Computed values

| compound | symmetry | system | functional | volume [A^3/atom] | experimental value |
|---|---|---|---|---|---|
| trigonal NiCo2NbSi5 | P3m1 | +1.5% [1-100] uniaxial strain | GFN1-xTB (tight binding) | 14.6 | - |
| cubic scandium fluoride | Pm-3m | -2% [110] uniaxial strain | MACE-MPA-0 (machine-learned potential) | 16.8 | unstrained ScF3 (Pm-3m): volume = 16.15 Å³/atom (300 K, diffraction) |
| PdAgBr6 | C2/m | - | rev-vdW-DF2 | 28.2 | - |
| monoclinic PbZrCa2O6 | P21/c | - | r2SCAN | 13.3 | - |
| BaScAuSe3 | P21/m | - | r2SCAN | 25.9 | - |
| monoclinic OsHf2Si2 | C2/m | - | PBEsol | 16.3 | - |
| tetragonal IrZrAs | P42/mmc | - | PET-OMat-S (machine-learned potential) | 19.8 | - |
| rhombohedral VN2S6 | R3 | - | rev-vdW-DF2 | 16.3 | - |
| cubic CuCo4Se8 | F-43m | - | PBEsol | 17.9 | - |
| hexagonal Ga2RuZr6 | P-62m | - | HSEsol | 19.7 | - |
| cubic PdPtFe4 | F-43m | parallel spins | mBEEF | 12.8 | - |
| CSe2 | Cmce | at 3 GPa | r²SCAN+D3(BJ) | 23.3 | - |
| SbGa3Se4Te2 | Cm | +0.8% uniaxial strain along [100] | PET-MAD-S 1.6 (machine-learned potential) | 29.9 | - |
| tetragonal BiSc4S3 | I4/mmm | +2% [110] uniaxial strain | PBEsol | 19.7 | - |
| L12 Co3Ti | Pm-3m | -0.75% [111] uniaxial strain | PBEsol | 11.0 | unstrained Co3Ti (Pm-3m): volume = 11.38 Å³/atom (diffraction) |
| rhombohedral Bi2AlSe4 | R-3m | - | rVV10 | 26.4 | - |